Al$_2$CuAgS$_4$ (I$\bar{4}$2m, No. 121), at 15 GPa | SOGGA | average volume per atom 16.8 A^3/atom
Ca$_2$MgSbBi (Cmc2$_1$, No. 36) | PBE0 | calculated direct gap E$_g$,dir 1.538 eV
InS (indium(II) sulfide) (I4/mmm, No. 139) | r2SCAN | calculated direct gap E$_g$,dir 1.409 eV; vs measured: InS (β, orthorhombic): smallest direct gap = 2.58 eV
Co2PtPd (P4/mmm), +1% uniaxial strain along [001] | HSE06 | calculated band gap 0.00 eV
Ni$_2$CoPt$_2$Fe$_2$ (C2/m, No. 12) | PBEsol | density 13.24 g cm⁻³ | ⟨d$_{NN}$⟩ 2.531 angstrom | cell length a 8.155 angstrom | unit-cell edge length b 3.647 angstrom | unit cell dimension c 5.772 angstrom | lattice angle β of the conventional cell 97.77 deg
Na2Li2IrO4 (C2/m) | r2SCAN | cell length a 10.46 angstrom | unit-cell edge length b 3.194 angstrom | unit cell dimension c 7.622 angstrom | density 5.241 g cm⁻³ | ⟨d$_{NN}$⟩ 2.016 angstrom | lattice angle β of the conventional cell 128.1 deg
Mg$_3$STe$_2$ (P3m1, No. 156) | HSE06 | calculated band gap 2.48 eV
PtCo$_3$Ge$_4$ (C2/m, No. 12) | BEEF-vdW | mean density of states in a window of roughly ±0.2 eV centred on E$_F$ 0.480 states/eV per atom
GaBi$_2$S$_4$I (C2/m, No. 12) | r2SCAN (remark: doubtful) | hole effective mass m$_h$* harmonically averaged over directions 1.001 mₑ
C$_4$H$_7$BrINSe$_2$ (Cc, No. 9) | ωB97X | calculated band gap 7.97 eV
MgCa$_4$Sr (P4/mmm, No. 123) | HSE06 | C$_{33}$ 19.24 GPa | C$_{44}$ 16.75 GPa | Hill-averaged Poisson ratio 0.262 | longitudinal sound velocity v$_l$ (polycrystalline) 4.113 km/s | transverse sound velocity v$_t$ of the polycrystalline aggregate 2.336 km/s | Debye temperature from elastic constants 222.4 K
AuRhNb (I4mm, No. 107) | PBEsol | mean density of states in a window of roughly ±0.2 eV centred on E$_F$ 0.651 states/eV per atom | average band velocity magnitude at E$_F$ 3.438 10⁵ m/s
AlB2-type tungsten diboride (P6/mmm, No. 191) | r2SCAN | cell length a 3.007 angstrom | unit cell dimension c 3.349 angstrom | density 13.01 g cm⁻³ | ⟨d$_{NN}$⟩ 1.962 angstrom; vs measured: a = 3.02, c = 3.05 Å (diffraction); WB2 (hexagonal): density = 12.75 g/cm³
PbGe$_3$Si$_{14}$C$_2$ (Pm, No. 6), +2% biaxial strain in the (100) plane | HSE06 | calculated band gap 0.20 eV
ZnCr (P4/nmm, No. 129), spins up-down-up-down | r2SCAN | magnetic moment 0.00 Bohr magnetons per atom
Mg$_4$S$_2$SeTe (P4/mmm, No. 123) | HSE06 | calculated band gap 2.17 eV
NiPt$_3$ (P4/mmm, No. 123), +1.6% uniaxial strain along [001], other dimensions held | PBEsol | mean density of states in a window of roughly ±0.2 eV centred on E$_F$ 1.486 states/eV per atom | average band velocity magnitude at E$_F$ 3.249 10⁵ m/s | spin polarization ratio near the Fermi energy -25.77 % | maximum local spin moment 0.835 Bohr magnetons | E$_{strain}$ 3.207 meV/atom | uniaxial stress (tension positive) 4.895 GPa
KHF2 (P63/mmc), on the lattice of TlHF2 | r2SCAN | m$_e$* 0.66 mₑ
W5Cr4 (I4/mmm) | PBEsol | average volume per atom 13.8 A^3/atom
Hf$_2$W$_2$C$_3$ (C2/m, No. 12) | r2SCAN | ΔH$_f$ -0.65 eV atom⁻¹
Re$_4$S$_2$Te$_3$Se$_3$ (Pm, No. 6) | rVV10 | bulk elastic modulus 50 GPa
B19 AuTi (Pmma, No. 51), -0.75% uniaxial strain along [010] | PBEsol | magnetic moment 0.25 Bohr magnetons per atom
ZrAl$_4$GeS$_{10}$ (Amm2, No. 38), -0.5% biaxial strain in the (100) plane | r2SCAN (remark: doubtful) | m$_e$* 0.92 mₑ
CH$_7$N$_7$O$_4$ (Pc, No. 7), at 3 GPa | rVV10 | average volume per atom 8.1 A^3/atom; vs measured: CH7N7O4 (Pc) at ambient pressure: volume = 9.59 Å³/atom (293 K, diffraction)